DFT results

We ran hybrid DFT (HSE06) on Ruddlesden-Popper strontium orthotitanate [I4/mmm] and found that its total (electronic + ionic) dielectric constant is 64.6. In experiments on it, the static permittivity is 37.4 (Ruddlesden-Popper n=1, ceramic, 300 K, dielectric measurement).
We ran r2SCAN+D3 on hexagonal rhenium diboride and found that its average volume per atom is 9.0 A^3/atom. Experiment gives it a volume of 9.08 Å³/atom (diffraction).
We ran RPBE on VCo3 [P6_3/mmc] and found that its formation enthalpy is -0.14 eV atom⁻¹.
When CuSO4 [Pnma] is calculated with RPBE (remark: it relaxed far from the starting structure; of the electrons alone, at long wavelengths), the refractive index is 2.55 and the birefringence is 0.535. Experimentally, it has a refractive index of 1.733 (chalcocyanite, at 589 nm).
We ran PBEsol, Reuss's bound, as under hydrostatic pressure on orthorhombic potassium cyanide [Pmmn] and found that its B0 is 16 GPa. Experimentally, KCN (NaCl type, Fm-3m) has a bulk modulus of 14.3 GPa.
We ran PBEsol-1/2 on Ba3P3O10Cl [Pca2_1] (using the r²SCAN-relaxed structure) and found that its calculated band gap is 7.88 eV.
We ran HSEsol on beta-gallium(II) sulfide [P6_3/mmc] and found that its average volume per atom is 22.1 A^3/atom. Experimentally, it has a volume of 21.57 Å³/atom (diffraction).
When cubic BaTiO3 [Pm-3m] is calculated with revPBE, the B0 is 153 GPa. Measurements on it find a bulk modulus of 200 GPa (cubic perovskite).
We ran G0W0 and the Bethe-Salpeter equation, for the lowest exciton, which may be dark or indirect on Cs2AgBiBr6 [Fm-3m] (on the r2SCAN+rVV10 structure) (remark: estimated for the indirect exciton, with the direct one at 3.43 eV) and found that its calculated Eg,opt is 2.24 eV. In the lab, Cs2AgBiBr6 (Fm-3m) shows a band gap of 2.19 eV (elpasolite (double perovskite), powder, indirect).
We ran optB88-vdW on CoPS3 [C2/m] and found that its spin magnetic moment μS on the cobalt atom is 0.75 μ_B. Experiment gives it an ordered moment of 3.4 μB (monoclinic layered van der Waals, for Co, neutron diffraction).
When Bi2MoO6 [P2_1/c] is calculated with r2SCAN+rVV10, the unit cell dimension a is 17.162 Å, the unit cell dimension b is 22.404 Å, the c-axis length is 5.554 Å and the β angle is 90.45 degrees.
We ran PBEsol, at 300 K with vibrations, on the crystal relaxed again in that on wurtzite indium nitride and found that its average volume per atom is 15.6 A^3/atom. Measurements on InN (P63mc) find a volume of 15.39 Å³/atom (diffraction).
When perovskite rubidium manganese fluoride [Pm-3m] is calculated with r2SCAN+U, with HSE06's ε∞ (remark: with the DFT code's ε∞), the total (electronic + ionic) dielectric constant is 7.7. In the lab, RbMnF3 (Pm-3m) shows a static permittivity of 8 (298 K, approximate, 100 Hz to 10 MHz, bridge method).
We ran PBE+D3 on covellite copper(II) sulfide and found that its formation enthalpy is -0.19 eV atom⁻¹. When it is measured, the formation enthalpy is -53.1 kJ/mol (298 K).
When trigonal antimony triiodide (structure relaxed with r2SCAN+rVV10) is calculated with B3LYP (remark: it relaxed far from the starting structure), the calculated band gap is 3.03 eV. In experiments on SbI3 (R-3), the band gap is 2.3 eV.
When NaGe3P3 [Pmc2_1] is calculated with r2SCAN0, the formation enthalpy is -0.22 eV atom⁻¹.
When Heusler Ni2HfAl is calculated with DFT-LDA, the magnetic moment per atom is 0.00 Bohr magnetons per atom.
When PbTaSe2 [P-6m2] is calculated with r2SCAN+rVV10, the speed of sound for longitudinal waves is 3.26 km/s, the vT is 1.56 km/s and the ΘD is 155 K. In the lab, it shows a Debye temperature of 161 K (from the low-temperature heat capacity, on a single crystal).
When Heusler Co2MnSi is calculated with HSEsol, the average volume per atom is 10.7 A^3/atom. In the lab, Co2MnSi (Fm-3m) shows a volume of 11.09 Å³/atom (diffraction).
We ran DFT (r2SCAN) on spinel germanium nitride and found that its formation enthalpy is -0.04 eV atom⁻¹. In the lab, Ge3N4 (phase not stated) shows a formation enthalpy of -65.3 kJ/mol (298 K).
We ran PBE+D3 on YLF [I4_1/a] (remark: the highest of several in any direction) and found that its ωLO(q → 0) is 570 cm⁻¹.
We ran r2SCAN+D4 on PbHfO3 [Pbam] and found that its stiffness matrix element C33 is 266 GPa, its stiffness matrix element C44 is 78.8 GPa and its stiffness matrix element C66 is 87.5 GPa.
When sillenite-type bismuth silicon oxide is calculated with BEEF-vdW, the average volume per atom is 16.7 A^3/atom. In the lab, it shows a volume of 15.63 Å³/atom (diffraction).
We ran rVV10 on RhGa3 [P4_2/mnm] and found that its unit cell dimension a is 6.612 Å and its c-axis length is 6.774 Å. As measured, RhGa3 (P42/mnm) has a = 6.481, c = 6.527 Å (powder XRD).